Formula; Symmetry; System; observed; Method; Remark; Result
tetragonal KAu2P; I-42d; (001) in-plane biaxial strain of +1.5%; -; r2SCAN; -; volume 31.1 Å³ per atom
monoclinic C3H3IN2O3; P21/m; at a pressure of 1.5 GPa; -; r2SCAN+D3(BJ); -; volume 11.6 Å³ per atom
tetragonal TiW2Al2; P4/mbm; -; -; PBEsol+DMFT; -; theoretical band gap 0.00 eV
orthorhombic MnAl6; -; ε_[001] = -0.75%, uniaxial; -; r2SCAN; -; volume 14.9 Å³ per atom
cubic NpSn3; Pm-3m; -; -; r2SCAN; -; E_form -0.32 eV per atom
trigonal AgSnGaF6; P3; (0001) in-plane biaxial strain of +1.5%; -; HSE06; -; theoretical direct gap E_g,dir 5.280 eV
trigonal MgPbZn4Te6; P3m1; -; -; DD-r2SCANH; -; theoretical band gap 1.51 eV
beta-Li3TaO4; C2/c; -; -; r2SCAN; doubtful; hole eff. mass (directional harmonic avg.) 1.872 m_0
orthorhombic Au2CuIn; Pmmn; -; -; PBEsol; -; softest optical mode frequency at q = 0 (negative if unstable) 42.61 1/cm
rutile WO2; P42/mnm; at 3 GPa; WO2 (P21/c) at ambient pressure: volume = 11.09 Å³/atom (diffraction); PET-MAD-S 1.6 (machine-learned potential); -; volume 10.9 Å³ per atom
trigonal ordered Zr0.2Ti0.8Se2; P-3m1; lattice fixed to that of ZrTi4S10; -; r2SCAN-L; -; mean density of states in a window of roughly ±0.4 eV centred on E_F 0.316 states/eV per atom
rhombohedral In3Te4; R-3m; under +2.25% shear between [11-20] and [0001]; -; rVV10; -; "mean density of states in a window of roughly ±0.2 eV centred on E_F 0.267 states/eV per atom; E(ε) − E(0) 0.570 meV per atom; shear component of the stress tensor 0.250 GPa"
NpCuSbO; P4/nmm; +3.6% shear strain between [110] and [001]; -; CHGNet 0.3.0 (machine-learned potential); doubtful: it relaxed to a cell whose proportions differ from the given one's by over 8%; "E(ε) − E(0) 0.982 meV per atom; shear component of the stress tensor 0.469 GPa"
Sr4In2Hg6Sn3Ge5; Fmm2; -; -; r2SCAN; -; E_form -0.28 eV per atom
orthorhombic Ca5Ga2P4; Cmce; -; -; LDA; -; mean density of states in a window of roughly ±0.4 eV centred on E_F 0.176 states/eV per atom
Pb2FeTaO6; P4/mmm; -; Pb2FeTaO6 (alloy, R3m): ordered moment = 3.08 μB (for Fe, 10 K, neutron powder diffraction); LDA; not the ground state; "mean density of states in a window of roughly ±0.2 eV centred on E_F 0.322 states/eV per atom; electron spin polarization in an energy window around E_F -55.79 %; maximum local spin moment 2.461 μB"
orthorhombic CdH2F4; Fddd; -; -; HSE06; -; theoretical band gap 7.01 eV
monoclinic Si2CO6; C2; (001) in-plane biaxial strain of +0.5%; -; PET-OMat-S (machine-learned potential); -; "E(ε) − E(0) 0.299 meV per atom; average in-plane stress (σ_xx + σ_yy)/2 (tensile > 0) 0.855 GPa"
InGa3N3Sb; Cm; +2.4% biaxial strain in the (001) plane; -; PBEsol; -; average in-plane stress (σ_xx + σ_yy)/2 (tensile > 0) 1.913 GPa
rhombohedral silver bismuth disulfide; R-3m; -; -; PBEsol; -; hole eff. mass (directional harmonic avg.) 0.257 m_0
orthorhombic Sc3CoAg2; Cmmm; -; -; PBEsol; -; E_form -0.30 eV per atom
hexagonal Ru7Al; P-6m2; -; -; MACE-MPA-0 (machine-learned potential); -; volume 13.9 Å³ per atom
monoclinic Ag2CdSiSe3Te; Cm; at a pressure of 1 GPa; -; HSE06; -; theoretical band gap 1.26 eV
rhombohedral ordered HgS0.5Se0.5; R3m; R3m ordering, 12% unlike pairs; -; HSE06; doubtful: it includes the strain energy of another functional's geometry; E − E(R3m order, 25% unlike pairs) -0.250 meV per atom
trigonal Ga3AlTeSe3; P3m1; at a pressure of 2 GPa; -; r2SCAN+D3(BJ); -; electron band mass 0.42 m_0
trigonal EuLaPd2As2; P-3m1; -; -; PET-OMat-S (machine-learned potential); without LO-TO splitting; highest phonon wavenumber at q = 0 (without LO–TO splitting) 203 1/cm
RuAgCu2; P2/m; -; -; MS2; -; "mean density of states in a window of roughly ±0.2 eV centred on E_F 0.428 states/eV per atom; average band velocity magnitude at E_F 4.985 10⁵ m/s"
monoclinic C2H4N2S2; P21/c; -; -; r2SCAN; -; electron band mass 1.20 m_0
tetragonal RuAuCd2In2; P4/mmm; -; -; PBEsol; -; E_form 0.07 eV per atom
orthorhombic MnAsSiO; Pmma; -; -; r2SCAN; "not the ground state; doubtful: it relaxed to a cell whose proportions differ from the given one's by over 8%"; E_form -0.64 eV per atom
tetragonal HfTaCoSi2; I-4m2; -; -; BEEF-vdW; -; theoretical band gap 0.00 eV
Co3Ga; Cmcm; no spin; -; PBEsol; -; "lattice parameter a 6.737 Å; cell length b 7.216 Å; length of lattice vector c 3.584 Å; density 9.399 g/cm³; ⟨d_NN⟩ 2.378 Å"